Computed values

Within PET-OMat-S (machine-learned potential), Al5Cu4Ag (C2/m, #12) is found to have a formation energy of -0.17 eV per atom. ordered W0.5Mo0.5N (Pmm2, #25) (+3% biaxial strain in the (010) plane) was studied in DFT (PBE), where its volume equals 10.7 Å³ per atom. When ZrO2 (monoclinic, P21/c) is measured, the smallest direct gap is 5.3 eV (electron energy loss spectroscopy). Within DFT (PBEsol), cubic ZrO2 (Fm-3m) is found to have a calculated smallest direct gap of 3.685 eV. A freestanding sheet of Sb2STe2 (+0.75% biaxial strain in its plane) was studied in DFT-LDA (remark: doubtful), where its electron affinity equals 4.30 eV. Within DFT (PBEsol), BiInNi2 (Pmm2, #25) (at 4 GPa) is found to have a density of states within about 0.2 eV of the Fermi level of 0.414 states/eV per atom and a mean Fermi velocity of 5.361 10⁵ m/s. Within rev-vdW-DF2, Ti2ZrV2N5 (Cm, #8) is found to have a density of states within about 0.2 eV of the Fermi level of 0.614 states/eV per atom. SnTe2 (Fd-3m) was studied in LAK, where its density of states within about 0.4 eV of the Fermi level equals 0.517 states/eV per atom. Within DFT-LDA, Ge2Ti2Te5 (P-3m1) is found to have a density of states within about 0.2 eV of the Fermi level of 0.756 states/eV per atom. Within DFT (PBE), L12 scandium trialuminide (Pm-3m, #221) (+1.5% biaxial strain in the (001) plane, other dimensions held) is found to have a density of states within about 0.2 eV of the Fermi level of 0.349 states/eV per atom, a mean Fermi velocity of 6.831 10⁵ m/s, an energy relative to the unstrained cell of 4.882 meV/atom and a mean in-plane stress, positive in tension of 2.999 GPa. Within DFT-LDA, lead selenite (P21/m, #11) (+1.6% biaxial strain in the (001) plane) (remark: without LO-TO splitting) is found to have a highest zone-center phonon of 750 cm⁻¹. Within DFT (PBEsol), ordered Sn0.5Ge0.5O2 (I41md, #109) (+3% biaxial strain in the (001) plane, other dimensions held) (remark: without LO-TO splitting) is found to have a highest zone-center phonon of 727 cm⁻¹. HgCd5Se6 (P-3m1, #164) (at 2 GPa) was studied in DFT-LDA, where its volume equals 21.5 Å³ per atom. CdAg6Li (P4/mmm, #123) was studied in AM05, where its density of states within about 0.2 eV of the Fermi level equals 0.284 states/eV per atom. hcp zirconium (+2.25% shear strain between [0001] and [1-100]) was studied in DFT (PBE), where its density of states within about 0.2 eV of the Fermi level equals 1.029 states/eV per atom, its mean Fermi velocity equals 3.198 10⁵ m/s, its energy relative to the unstrained cell equals 0.935 meV/atom and its shear stress equals 0.580 GPa. Within GFN1-xTB (tight binding), B6N5As (R32) is found to have a hole mass (harmonic mean over directions) of 0.637 m_e. ordered InSe0.75S0.25 (P3m1, #156) (+6.75% shear strain between [11-20] and [0001]) was studied in PBE0@PBE, where its calculated smallest direct gap equals 1.796 eV. Experimentally, PdCo (phase not stated) at ambient pressure has a saturation moment per atom of 1.16 μB. PdCo (R-3m, #166) (at 4.5 GPa) was studied in DFT-LDA, where its magnetic moment equals 1.07 μB per atom. ZrAl2Sn (Pmm2) was studied in DFT (PBE), where its formation energy equals -0.18 eV per atom. Within DFT-LDA, lanthanum zinc titanate (R-3, #148) (remark: doubtful) is found to have an electron effective mass of 1.78 electron masses. Cu2CN2 (I4/mmm, #139) (-2.25% biaxial strain in the (100) plane, other dimensions held) was studied in DFT (PBEsol), where its energy relative to the unstrained cell equals 12.34 meV/atom and its mean in-plane stress, positive in tension equals -7.349 GPa. ordered Mo0.5W0.5O3 (P4/mmm, #123) (+1.5% biaxial strain in the (001) plane) was studied in HSE06@PBE, where its calculated band gap equals 1.70 eV. LaYLu2O6 (Pm) (-1% uniaxial strain along [100]) was studied in DFT (PBEsol) (remark: doubtful), where its hole mass (harmonic mean over directions) equals 1.095 m_e. ordered Sn0.25Si0.25Ge0.5 (P3m1, #156) (+3% biaxial strain in the (0001) plane) was studied in rVV10 (remark: without LO-TO splitting), where its highest zone-center phonon equals 318 cm⁻¹. Ag2CoRu (Fm-3m, #225) was studied in DFT (PBE), where its volume equals 15.4 Å³ per atom. Experiment gives BaS (Fm-3m) a band gap of 3.8 eV (rock salt). rock-salt barium sulfide (Fm-3m, #225) was studied in GW (G₀W₀@PBE), where its calculated band gap equals 3.51 eV. Within DFT-LDA, RuCo2TiSi8 (P4/mmm) is found to have a formation energy of -0.43 eV per atom. Within DFT (PBEsol), Zn2CaNSb (Pmmm, #47) is found to have a lattice constant a of 3.307 Å, a lattice constant b of 4.935 Å, a lattice constant c of 5.329 Å, a density of 5.854 g/cm³, a mean distance to the nearest neighbour of 2.326 Å and a shortest distance from Ca to its first shell of neighbours of 2.467 Å. Within r2SCAN meta-GGA, RuSr2O2S2 (Imm2, #44) (+1% biaxial strain in the (001) plane) is found to have an energy relative to the unstrained cell of 2.138 meV/atom and a mean in-plane stress, positive in tension of 2.002 GPa. Within WC, AuCu3-type Tl3Y (Pm-3m, #221) is found to have a mean Fermi velocity of 7.200 10⁵ m/s. Within DFT-LDA, Nb2W (P-3m1, #164) (+0.5% biaxial strain in the (0001) plane) is found to have a density of states within about 0.2 eV of the Fermi level of 0.933 states/eV per atom. Within DFT (PBE), ordered Zr0.5Ti0.5FeH (Amm2, #38) is found to have a density of states within about 0.2 eV of the Fermi level of 0.765 states/eV per atom, a spin polarisation near the Fermi level of -17.26 % and a largest spin moment on one atom of 0.326 μB. Bi2O2Se (I4/mmm) (+1.6% biaxial strain in the (001) plane) was studied in DFT (PBEsol) (remark: without LO-TO splitting), where its highest zone-center phonon equals 413 cm⁻¹.